When Al5P4Sb [Cm] is calculated with PBEsol (remark: doubtful), the electron effective mass m* is 0.32 mₑ.

We ran r2SCAN on Cd3ZnS2Te2 [Fmm2] (remark: doubtful) and found that its mean clamped-ion dielectric constant is 6.750 and its static refractive index n(0) averaged over directions is 2.598.

We ran PET-OMat-S (machine-learned potential) on Sb3GaN2As2 [Cmm2] (remark: without LO-TO splitting) and found that its highest phonon wavenumber at q = 0 (without LO–TO splitting) is 500 1/cm.

When Mg2ScSn [P4/mmm] (at 2 GPa) is calculated with PET-OMAD-S (machine-learned potential) (remark: without LO-TO splitting), the highest phonon wavenumber at q = 0 (without LO–TO splitting) is 277 1/cm.

When CaEuPdPtGe6 [Amm2] is calculated with HSE06, the total magnetic moment per atom is 0.69 Bohr magnetons per atom.

We ran HSE06 on AgCuS [P63/mmc] (on the lattice of NaCuS) and found that its calculated band-gap energy is 0.00 eV. When unstrained AgCuS (room-temperature orthorhombic (beta), Cmc21) is measured, the band gap is 1.25 eV (powder, 300 K, diffuse reflectance).

We ran WC on HgLi4Sb2 [R-3m] (remark: doubtful: it includes the strain energy of another functional's geometry) and found that its formation enthalpy is -0.43 eV/atom.

When tetragonal zircon bismuth vanadate [I41/amd] is calculated with LDA, the volume per atom is 14.2 Å3/atom. As measured, it has a volume of 14.63 Å³/atom (diffraction).

When ZrTiSi2 [P21/m] is calculated with r2SCAN+rVV10, the volume per atom is 16.2 Å3/atom.

We ran r2SCAN+D3(BJ)-ATM on HgAgPO4 [Pc] (remark: doubtful: it includes the strain energy of another functional's geometry) and found that its formation enthalpy is -1.36 eV/atom.

We ran HSE06 on InRhCuHf [F-43m] and found that its formation enthalpy is -0.57 eV/atom.

We ran r2SCAN on ZnYCsSe3 [Cmcm] and found that its static dielectric constant ε0 is 10.7.

We ran HSE06 on SnAg2MnTe4 [I-42m] and found that its maximum atom-resolved spin moment is 4.648 μ_B.

When FeW5 [P4/mmm] is calculated with PBEsol, the volume per atom is 14.9 Å3/atom.

We ran r2SCAN on Zn3MgO4 [P3m1] (ε_[0001] = +2.25%, uniaxial) and found that its volume per atom is 12.0 Å3/atom.

When Ni2TaSi2 [I4/mmm] is calculated with RPA@r2SCAN, the formation enthalpy is -0.42 eV/atom.

When Hg3S2Se [P31m] is calculated with PET-OMat-S (machine-learned potential), the lowest zone-centre optic mode frequency (negative when imaginary) is 23.88 1/cm.

When gamma-copper(I) bromide [F-43m] is calculated with MS0, the calculated band-gap energy is 0.85 eV. When it is measured, the band gap is 2.94 eV (cubic, 293 K).

When LiMgP [P63mc] is calculated with HLE16, the electron effective mass m* is 0.44 mₑ.

When Al6PAs5 [P-4m2] (under 4 GPa) is calculated with GFN1-xTB (tight binding), the volume per atom is 20.5 Å3/atom.

When MgTi4C2P [P-6m2] is calculated with PBEsol, the elastic modulus C33 is 226.5 GPa, the elastic modulus C44 is 14.41 GPa and the Voigt-Reuss-Hill Poisson ratio ν_VRH is 0.352.

We ran HSE06 on zincblende cadmium selenide (-2% biaxial strain parallel to (110)) and found that its calculated direct gap Eg,dir is 1.446 eV, its E(ε) − E(0) is 5.686 meV atom⁻¹ and its average in-plane normal stress (+ tensile, − compressive) is -1.563 GPa. As measured, unstrained CdSe (zincblende, F-43m) has a band gap of 1.7 eV (300 K).

When PdSrBr6 [R-3m] is calculated with r2SCAN (remark: doubtful), the electron effective mass m* is 0.23 mₑ.

We ran rVV10 on MoCrSn2S8 [P3m1] (remark: not the ground state) and found that its calculated band-gap energy is 0.00 eV.